{"formula": "Nb2 O8 Sc1 Y1", "sg": "P1", "case": "uniaxial strain ε = -1.5% along [010]", "xc": "MACE-MPA-0 (machine-learned potential)", "mean atomic volume [Å³ per atom]": 11.9}
{"formula": "SnCdS2", "sg": "P4mm", "case": "at 1 GPa", "xc": "GGA-PBEsol", "remark": "doubtful", "density of electronic states g(E) within roughly 0.2 eV on either side of the Fermi level [states/eV per atom]": 0.198}
{"formula": "O6 Pb2 Sn1 Ti1", "sg": "I4/m", "xc": "r2SCAN0", "computed lowest direct band-gap energy E_dir [eV]": 4.689}
{"formula": "In1 S1", "sg": "P63/mmc", "case": "lattice fixed to that of InSe", "xc": "PBE+D3(BJ)", "mean NN distance [angstrom]": 2.578, "average of the 3 shortest interatomic distances from the S site [angstrom]": 2.578}
{"formula": "Au2 Bi1 P1 Pb1", "sg": "Amm2", "xc": "GGA-PBEsol", "mean atomic volume [Å³ per atom]": 27.2}
{"formula": "WC-type MoN", "sg": "P-6m2", "measured": "MoN (P63mc): volume = 10.01 Å³/atom (diffraction)", "xc": "PET-MAD-S 1.6 (machine-learned potential)", "mean atomic volume [Å³ per atom]": 10.1}
{"formula": "Pb3S2Se", "sg": "I4/mmm", "xc": "PET-OMat-S (machine-learned potential)", "remark": "without LO-TO splitting", "maximum zone-center phonon frequency (no LO-TO splitting) [cm^-1]": 175}
{"formula": "Cl3 K5 Se1", "sg": "P-62m", "xc": "rSCAN", "computed lowest direct band-gap energy E_dir [eV]": 1.118}
{"formula": "Co4 Sc1 Zr1", "sg": "F-43m", "xc": "SevenNet-0 (machine-learned potential)", "remark": "without LO-TO splitting", "maximum zone-center phonon frequency (no LO-TO splitting) [cm^-1]": 294}
{"formula": "Sn2Pt3S2Se8", "sg": "P-3m1", "xc": "LDA", "density of electronic states g(E) within roughly 0.4 eV on either side of the Fermi level [states/eV per atom]": 0.221}
{"formula": "S1 Sn3 Te2", "sg": "P-3m1", "case": "uniaxial strain ε = -1% along [0001]", "xc": "GGA-PBE", "remark": "without LO-TO splitting", "maximum zone-center phonon frequency (no LO-TO splitting) [cm^-1]": 173}
{"formula": "Al1 Ga2 O6 Sc1", "sg": "R3", "xc": "GGA-PBE", "second-order elastic constant C33 [GPa]": 297.6, "second-order elastic constant C44 [GPa]": 79.62, "polycrystalline Poisson's ratio ν (Hill average)": 0.300, "longitudinal sound velocity vl (polycrystalline) [km s⁻¹]": 7.858, "polycrystalline transverse sound velocity [km s⁻¹]": 4.197, "Debye temperature from elastic wave velocities [K]": 644.2}
{"formula": "Nb2CN", "sg": "R-3m", "xc": "LDA", "remark": "doubtful: it includes the strain energy of another functional's geometry", "total-energy difference E − E(ordered P4/mmm) [meV/atom]": -23.32}
{"formula": "O2 Sn1", "sg": "P-3m1", "measured": "O2 Sn1 (P42/mnm): band gap = 3.6 eV (bulk)", "xc": "r2SCAN+D3(BJ)", "computed lowest direct band-gap energy E_dir [eV]": 2.785}
{"formula": "Sr2TiNbO6", "sg": "P4/mmm", "case": "+3% biaxial strain in the (001) plane", "xc": "r²SCAN", "lowest optical phonon frequency at Γ (imaginary shown as negative) [cm^-1]": 70.07}
{"formula": "Re1 S4 W1", "sg": "P-6m2", "xc": "r²SCAN", "net magnetization [Bohr magnetons per atom]": 0.16}
{"formula": "Mg2Zn3O5", "sg": "Imm2", "xc": "revPBE+D3(BJ)", "CBM effective mass [m_0]": 0.30}
{"formula": "rutile GeO2", "sg": "P42/mnm", "case": "+1.6% biaxial strain in the (001) plane", "xc": "rigid-ion Morse (force field)", "lowest optical phonon frequency at Γ (imaginary shown as negative) [cm^-1]": 219.4}
{"formula": "Hf5 N7 Zr2", "sg": "C2/m", "case": "pressurized to 9 GPa", "xc": "vdW-DF-cx", "density of electronic states g(E) within roughly 0.4 eV on either side of the Fermi level [states/eV per atom]": 0.286}
{"formula": "Fe1 O8 Si2 Zn3", "sg": "P21/c", "xc": "PBE+U", "largest atomic spin magnetic moment [μ_B]": 3.750}
{"formula": "Al1 Au1 In1", "sg": "F-43m", "xc": "SevenNet-0 (machine-learned potential)", "Voigt–Reuss–Hill shear modulus [GPa]": 9.19, "Hill Young's modulus EH [GPa]": 26.52, "second-order elastic constant C11 [GPa]": 90.62, "second-order elastic constant C12 [GPa]": 69.42, "second-order elastic constant C44 [GPa]": 8.36, "polycrystalline Poisson's ratio ν (Hill average)": 0.442}
{"formula": "Ga1 In1 O4 Zn1", "sg": "R3m", "case": "-0.75% (0001) biaxial strain", "xc": "r²SCAN", "hole eff. mass (directional harmonic avg.) [m_0]": 1.166}
{"formula": "Cr", "sg": "Im-3m", "measured": "volume = 11.99 Å³/atom (diffraction)", "xc": "r²SCAN", "mean atomic volume [Å³ per atom]": 11.2}
{"formula": "As4 Cs1 Fe4 K1", "sg": "Cmmm", "case": "uniaxial strain ε = -2.25% along [100]", "xc": "rSCAN", "net magnetization [Bohr magnetons per atom]": 0.57}